Ca3Cu2O4Cl2 (I4/mmm): theory against experiment

Lattice constant c: calculated: GGA-PBE 21.94 Å; r²SCAN 21.44 Å; r2SCAN+D3(BJ) 21.06 Å | expt.: 21.364 Å (powder)
Lattice constant a: calculated: r²SCAN 3.836 Å; r2SCAN+D3(BJ) 3.837 Å; GGA-PBE 3.876 Å | expt.: 3.861 Å (powder X-ray diffraction); 3.863 Å (powder)
Band gap: calculated: HSE 2.71 eV; PBEsol+D3(BJ) 0.00 eV; r2SCAN+rVV10 0.48 eV; r²SCAN 0.00 eV; GGA-PBEsol 0.00 eV; rev-vdW-DF2 0.00 eV; r2SCAN+D3(BJ)-ATM 0.00 eV; PW91 0.00 eV; LDA 0.00 eV; r2SCAN+D3(BJ) 0.00 eV; GGA-PBE 0.00 eV; optB86b-vdW 0.00 eV; TPSS 0.00 eV; r2SCAN+U 1.19 eV | expt.: 1.4 eV (single crystal, 77 K, scanning tunnelling spectroscopy)